DFT results

MgCd3Se2S2 (R3m, #160), superlattice with a 2 + 2 repeat by r2SCAN+D4 => directionally averaged hole effective mass (harmonic mean) 0.413 m0
intermetallic Hf4Ir3Rh3 (Cmmm, #65), superlattice with a 1 + 1 repeat by rSCAN => DOS near E_F (about ±0.4 eV) 0.660 states/eV per atom
InCuYTbC (Pmm2, #25), superlattice with a 2 + 2 repeat by HSE12s => net magnetic moment μ 1.26 Bohr magnetons per atom
intermetallic Zr3Cd (Pm-3n, #223) by HSE06 => DOS near E_F (about ±0.4 eV) 0.655 states/eV per atom
TaSeS (Cm, #8) by r2SCAN+rVV10 (remark: doubtful: it includes the strain energy of another functional's geometry) => ΔE_f -1.08 eV per atom
intermetallic Mo2RhCo (Pmmn, #59) by PBEsol => volume 13.4 Å^3/atom
AgCu (Cmmm) by WC => DOS near E_F (about ±0.4 eV) 0.279 states/eV per atom
CaCu2O3 (calcium copper oxide) (Pmmn, #59) by PBEsol => theoretical VBM–CBM gap 0.00 eV
intermetallic Mo2NiPt (P2/m, #10), superlattice with a 2 + 2 repeat by PBEsol => Debye temperature derived from elastic moduli 405.4 K
PdNiCaGeSi (P4/nmm, #129), superlattice with a 1 + 1 repeat by PBEsol+DMFT => largest long-lived d-shell local moment in the paramagnetic state 0.039 μ_B, instantaneous d-shell moment (maximum over sites) 0.976 μ_B, quasiparticle mass enhancement 1.080
IrTeF (P3m1) by rev-vdW-DF2 => volume 18.6 Å^3/atom
Zr2Mn2Zn6CuHg (R3m), 1 + 1 superlattice by PBEsol+DMFT => largest long-lived d-shell local moment in the paramagnetic state 2.374 μ_B, instantaneous d-shell moment (maximum over sites) 2.926 μ_B
Zn2TeSe (I-42d, #122) by Stillinger-Weber (force field) => G_VRH 31.96 GPa, polycrystalline Young's modulus (Hill) 83.89 GPa, single-crystal elastic constant C11 106.3 GPa, single-crystal elastic constant C12 56.56 GPa, single-crystal elastic constant C13 59.04 GPa, single-crystal elastic constant C33 109.2 GPa
zircon-type VGdO4 by PET-OMat-S (machine-learned potential) => volume 14.2 Å^3/atom [lab value: volume 13.86 Å³/atom (293 K, diffraction)]
W4B3C3 (C2/m, #12), superlattice with a 2 + 2 repeat by PBEsol => ΔE_f 0.25 eV per atom
intermetallic Pd2AlGa (P4/mmm, #123), superlattice with a 3 + 3 repeat by PBEsol => theoretical VBM–CBM gap 0.00 eV
TaNbS4 (P-6m2), 1 + 1 superlattice by r2SCAN+D3(BJ) => DOS near E_F (about ±0.4 eV) 0.650 states/eV per atom
Ga2BiAs (gallium bismuth arsenide) (P-4m2, #115) by vdW-DF3-opt1 => theoretical VBM–CBM gap 0.00 eV
CsBiTe2 (cesium bismuth telluride) (R3m, #160) by HSE06 => density 6.030 g/cc, avg. NN distance r_NN 3.326 angstrom, cell length a 4.602 angstrom, c-axis lattice parameter 26.90 angstrom, average distance from Bi to its 6 nearest neighbors 3.164 angstrom
Cd2SiGeN4 (I-4), 3 + 3 superlattice by PET-OMAD-S (machine-learned potential) => ΔE_f -0.39 eV per atom
CuNaClI (P3m1, #156) by r2SCAN+D4 => conduction-band effective mass 0.27 m0
Co8FeAg (P2/c), 2 + 2 superlattice by MACE-MPA-0 (machine-learned potential) => ΔE_f 0.16 eV per atom
Al2AgS3Br (Cm, #8) by PBEsol => ΔE_f -0.91 eV per atom
CdHgO2 (P21/c), 2 + 2 superlattice by rev-vdW-DF2 => median energy of optical transitions 3.899 eV
Nb5RuSi2 (niobium ruthenium silicide) (P-4m2, #115) by PBEsol => volume 15.6 Å^3/atom
SnGeS4 (P222_1, #17), superlattice with a 2 + 2 repeat by MACE-MPA-0 (machine-learned potential) => ΔE_f -0.32 eV per atom
ZnSnGePBi (P1, #1) by PET-MAD-S 1.6 (machine-learned potential) => volume 24.9 Å^3/atom
MgMnSe2 (P4/nmm), 4 + 4 superlattice by PBEsol+DMFT (remark: not the ground state) => theoretical VBM–CBM gap 1.51 eV
WAl5 (P6322) by r2SCAN => ΔE_f -0.18 eV per atom
YGe2 (yttrium germanide) (P6/mmm, #191) by r2SCAN+D3(BJ)+SOC => DOS near E_F (about ±0.4 eV) 0.441 states/eV per atom
CoPt2 (I4/mmm) by MS-B86bl => net magnetic moment μ 0.83 Bohr magnetons per atom
intermetallic FeNiPd3Au (Pmmm, #47), superlattice with a 1 + 1 repeat by PET-OMat-S (machine-learned potential) => G_VRH 56.41 GPa, polycrystalline Young's modulus (Hill) 150.8 GPa, Hill-averaged Poisson ratio 0.336, aggregate compressional wave velocity V_P 4.376 km/s, polycrystalline shear wave velocity 2.173 km/s, Debye temperature derived from elastic moduli 297.0 K